Computed values

triclinic C10H12N2O8S2 (space group No. 2), -2% biaxial strain in the (001) plane
functional: rVV10
atomic volume: 10.1 Å^3/atom
experiment: unstrained C10H12N2O8S2 (P-1): volume 10.53 Å³/atom (diffraction)

rhombohedral CsICl6 (space group No. 148), -3% biaxial strain in the (0001) plane
functional: PET-MAD-S 1.6 (machine-learned potential)
atomic volume: 30.7 Å^3/atom

HfSTe (space group F-43m)
functional: PET-OMat-S (machine-learned potential)
atomic volume: 28.2 Å^3/atom

monoclinic In3GaTe3Se (space group No. 8), +1.5% uniaxial strain along [010]
functional: r²SCAN
atomic volume: 28.1 Å^3/atom

monoclinic CaPb4Te2Se3 (space group No. 8)
functional: HSE
atomic volume: 31.1 Å^3/atom

tetragonal RbCoF3 (space group No. 123)
functional: GGA-PBEsol
remark: doubtful: it relaxed to a cell whose proportions differ from the given one's by over 8%
atomic volume: 13.5 Å^3/atom

tetragonal Ca2VO4 (space group No. 122), spins ferromagnetic
functional: r²SCAN
atomic volume: 15.0 Å^3/atom

CuCrO2 (space group P63/mmc)
functional: GGA-PBEsol
atomic volume: 10.8 Å^3/atom
experiment: volume 10.92 Å³/atom (diffraction)

rhombohedral ordered Hg0.75Zn0.25Te (space group No. 160)
functional: GAM
atomic volume: 37.5 Å^3/atom

cubic NaBaTiBiO6 (space group No. 216), -0.5% biaxial strain in the (001) plane
functional: SevenNet-0+D3(BJ) (machine-learned potential)
atomic volume: 13.5 Å^3/atom

C31H27NO (space group P1), -1.2% biaxial strain in the (100) plane
functional: rVV10
atomic volume: 9.1 Å^3/atom
experiment: unstrained C31H27NO (P1): volume 9.54 Å³/atom (293 K, diffraction)

monoclinic Sn6P3Se4S2 (space group No. 12)
functional: rev-vdW-DF2
atomic volume: 23.9 Å^3/atom

tetragonal Ta3Co2 (space group No. 139)
functional: r²SCAN+rVV10
atomic volume: 14.8 Å^3/atom

rhombohedral CaIn2GeO6 (space group No. 148)
functional: GGA-PBEsol
atomic volume: 13.2 Å^3/atom

rhombohedral HgMg4Se2Te3 (space group No. 160)
functional: MACE-MPA-0+D3(BJ) (machine-learned potential)
atomic volume: 30.7 Å^3/atom

orthorhombic IrCoRhAl4 (space group No. 38), +1% biaxial strain in the (001) plane
functional: r²SCAN
atomic volume: 14.3 Å^3/atom

monoclinic Pd2Co8Ni (space group No. 12)
functional: GGA-PBEsol
atomic volume: 11.3 Å^3/atom

trigonal BaYCu2Ge2 (space group No. 164)
functional: PET-OMat-S (machine-learned potential)
atomic volume: 22.5 Å^3/atom

orthorhombic Li2HgSiS2Se2 (space group No. 42)
functional: r²SCAN
atomic volume: 22.3 Å^3/atom

orthorhombic Cs2AuP (space group No. 63)
functional: SG4
atomic volume: 33.3 Å^3/atom

L12 FePd3
functional: SevenNet-l3i5 (machine-learned potential)
atomic volume: 14.8 Å^3/atom

trigonal Ga3AlTeSe3 (space group No. 156), at 1 GPa
functional: rev-vdW-DF2
atomic volume: 25.6 Å^3/atom

tetragonal Li3BiO4 (space group No. 139)
functional: GGA-PBEsol
atomic volume: 9.9 Å^3/atom

NaLi3Au4Br8 (space group R-3m)
functional: PET-MAD-S 1.6 (machine-learned potential)
atomic volume: 27.9 Å^3/atom

tetragonal Ni2CuGa (space group No. 123)
functional: r²SCAN
atomic volume: 11.3 Å^3/atom

tetragonal MgMnSe2 (space group No. 123)
functional: GGA-PBEsol
remark: not the ground state
atomic volume: 19.4 Å^3/atom

SrCuMnGe2 (space group F222), F222 order
functional: PET-OMat-S (machine-learned potential)
remark: not the ground state
atomic volume: 19.5 Å^3/atom

rhombohedral Pb3Si13 (space group No. 160)
functional: PET-OMAD-S (machine-learned potential)
atomic volume: 23.1 Å^3/atom

tetragonal K2HgTiSe4 (space group No. 121)
functional: HSE
atomic volume: 28.1 Å^3/atom

LaCeCu2Si2 (space group P-3m1)
functional: SevenNet-0 (machine-learned potential)
atomic volume: 20.6 Å^3/atom

tetragonal HfFeAuSi2 (space group No. 119)
functional: r²SCAN-L
atomic volume: 15.0 Å^3/atom

hexagonal KBeP (space group No. 194)
functional: GGA-PBEsol
atomic volume: 20.3 Å^3/atom